{"formula": "CdF2 (cadmium fluoride)", "case": "two-dimensional structure", "xc": "rSCAN", "formation enthalpy [eV atom⁻¹]": -2.35}
{"formula": "GaAl3N4 (gallium aluminum nitride)", "sg": "P3m1", "case": "(0001) biaxial strain, ε = -1.5%", "xc": "PW91", "hole effective mass m_h* harmonically averaged over directions [mₑ]": 0.656, "E(ε) − E(0) [meV atom⁻¹]": 6.909, "average of the two in-plane principal stresses (tension taken as positive) [GPa]": -6.856}
{"formula": "CdGeAs2", "sg": "Aem2", "xc": "r²SCAN", "theoretical band gap E_g [eV]": 0.00, "measured": "CdGeAs2 (I-42d): band gap 0.57 eV"}
{"formula": "Mo6C5 (molybdenum carbide)", "sg": "C2/m", "xc": "PBEsol", "electronic density of states near the Fermi level (within about 0.4 eV) [states/eV per atom]": 0.499}
{"formula": "α-Si3N4", "sg": "P31c", "case": "-0.5% biaxial strain in the (0001) plane", "xc": "PBE", "ε_zz (z normal to the (0001) plane) [%]": 0.276}
{"formula": "PtGeSb2Te5", "sg": "P3m1", "case": "+1.5% biaxial strain in the (0001) plane", "xc": "rev-vdW-DF2", "ε_zz (z normal to the (0001) plane) [%]": -2.220}
{"formula": "ZrWO5 (zirconium tungsten oxide)", "sg": "P1", "xc": "MACE-MPA-0 (machine-learned potential)", "isotropic shear modulus μ (Hill approximation) [GPa]": 58.14, "modulus of elasticity (Hill average) [GPa]": 155.7, "highest Gamma-point phonon wavenumber of the calculated cell [cm^-1]": 948.4, "E − E(Amm2 ordering) [meV atom⁻¹]": -30.01}
{"formula": "PbHgS2 (lead mercury sulfide)", "sg": "P3m1", "xc": "r²SCAN", "unit-cell parameter a [angstrom]": 4.213, "cell length c [angstrom]": 7.947, "mass density [g/cm3]": 6.414, "mean nearest-neighbour distance [angstrom]": 2.636}
{"formula": "argutite (GeO2)", "xc": "PET-MAD-S 1.6 (machine-learned potential)", "V/N [Å³ per atom]": 9.3, "measured": "volume 9.26 Å³/atom (diffraction)"}
{"formula": "wurtzite GaP", "xc": "GW (G₀W₀@LDA)", "theoretical band gap E_g [eV]": 1.97, "measured": "GaP (P63mc): band gap 2.19 eV (nanostructure, film, 10 K, photoluminescence excitation)"}
{"formula": "Hf2TiGeO8", "sg": "P2/m", "xc": "PBEsol", "avg. NN distance at the Ti site (6 neighbors) [angstrom]": 1.974}
{"formula": "InGaPSb", "sg": "P3m1", "case": "ε_biax = +1% in the (0001) plane, all other strains zero", "xc": "r2SCAN+D3(BJ)", "E(ε) − E(0) [meV atom⁻¹]": 2.448, "average of the two in-plane principal stresses (tension taken as positive) [GPa]": 1.506}
{"formula": "CsTlTiF6 (cesium thallium titanium fluoride)", "sg": "P3m1", "case": "-1% [11-20] uniaxial strain", "xc": "PBEsol", "theoretical band gap E_g [eV]": 4.04}
{"formula": "In5P4Sb", "sg": "Imm2", "xc": "PET-MAD-S 1.6 (machine-learned potential)", "formation enthalpy [eV atom⁻¹]": -0.32}
{"formula": "Mo2Se3S", "case": "two-dimensional structure", "xc": "LDA", "remark": "doubtful", "valence band maximum below the vacuum level [eV]": 5.85}
{"formula": "ScBi2FeO6 (scandium bismuth iron oxide)", "sg": "R3", "case": "(0001) biaxial strain, ε = +0.75%", "xc": "PET-OMat-S (machine-learned potential)", "remark": "not the ground state", "V/N [Å³ per atom]": 13.6}
{"formula": "Ti3AlC2", "sg": "P63/mmc", "case": "+1% uniaxial strain along [11-20]", "xc": "PBE", "V/N [Å³ per atom]": 12.8}
{"formula": "NaTcO4 (sodium technetium oxide)", "sg": "I41/a", "case": "at a pressure of 3 GPa", "xc": "HSE06", "theoretical band gap E_g [eV]": 4.04}
{"formula": "In2AlGaAs4", "sg": "Pm", "case": "+1.5% biaxial strain in the (010) plane", "xc": "PBE", "E(ε) − E(0) [meV atom⁻¹]": 3.619, "average of the two in-plane principal stresses (tension taken as positive) [GPa]": 1.601}
{"formula": "CoNiGeSi", "sg": "P21/m", "case": "(001) biaxial strain, ε = -4.5%", "xc": "PBEsol", "V/N [Å³ per atom]": 11.8}
{"formula": "Bi2InGaO6 (bismuth indium gallium oxide)", "sg": "P-3m1", "xc": "LDA", "theoretical band gap E_g [eV]": 0.00}
{"formula": "MnFeAlAs", "sg": "P21", "case": "+2% uniaxial strain along [100], other dimensions held", "xc": "LDA", "electronic density of states near the Fermi level (within about 0.2 eV) [states/eV per atom]": 0.791, "electron spin polarization in an energy window around E_F [%]": -39.59, "largest atomic spin magnetic moment [μB]": 1.868}
{"formula": "LiLaCrO4 (lithium lanthanum chromium oxide)", "sg": "P4/nmm", "xc": "PBE+U", "total magnetic moment per atom [μB per atom]": 0.00}
{"formula": "purple plague (Al2Au)", "sg": "Fm-3m", "xc": "BLYP", "electronic density of states near the Fermi level (within about 0.2 eV) [states/eV per atom]": 0.315, "Fermi velocity averaged over the Fermi surface [10⁵ m/s]": 11.09}
{"formula": "Hf2TiC3 (hafnium titanium carbide)", "sg": "P-3m1", "case": "(0001) biaxial strain, ε = -1.5%", "xc": "PBE", "V/N [Å³ per atom]": 11.5}
{"formula": "NiAu2O4 (nickel gold oxide)", "sg": "I41/a", "xc": "PET-OMAD-S (machine-learned potential)", "isotropic shear modulus μ (Hill approximation) [GPa]": 53.35, "modulus of elasticity (Hill average) [GPa]": 143.1, "elastic tensor component C11 [GPa]": 279.6, "elastic tensor component C12 [GPa]": 108.0, "elastic tensor component C13 [GPa]": 99.44, "elastic tensor component C33 [GPa]": 199.7}
{"formula": "NbWMo2S8 (niobium tungsten molybdenum sulfide)", "sg": "Imm2", "xc": "rev-vdW-DF2", "remark": "doubtful", "electronic density of states near the Fermi level (within about 0.4 eV) [states/eV per atom]": 0.230}
{"formula": "SrIBr", "sg": "P4/nmm", "case": "at 0.5 GPa", "xc": "PBE", "unit-cell parameter a [angstrom]": 5.470, "cell length c [angstrom]": 7.696, "mass density [g/cm3]": 4.246, "mean nearest-neighbour distance [angstrom]": 3.319, "min. I–1NN distance [angstrom]": 3.429, "longest I–neighbour distance in the first coordination sphere [angstrom]": 3.868}
{"formula": "SiGe5", "sg": "I-4m2", "xc": "PET-OMAD-S (machine-learned potential)", "lowest zone-center optical phonon frequency (negative if imaginary) [cm^-1]": 74.73}
{"formula": "Pb8SSe5Te2", "sg": "Pm", "xc": "LDA", "remark": "doubtful: the gap is so narrow that the bands may be inverted", "electron band mass [mₑ]": 0.17}
{"formula": "intermetallic TaNbAl10", "sg": "P312", "case": "ε_biax = +2.25% in the (0001) plane, all other strains zero", "xc": "PBE", "mean nearest-neighbour distance [angstrom]": 2.824, "min. Al–1NN distance [angstrom]": 2.816, "longest Al–neighbour distance in the first coordination sphere [angstrom]": 3.044}
{"formula": "Al6Se5S", "case": "two-dimensional structure", "xc": "LDA", "theoretical lowest direct band-gap energy E_dir [eV]": 1.880}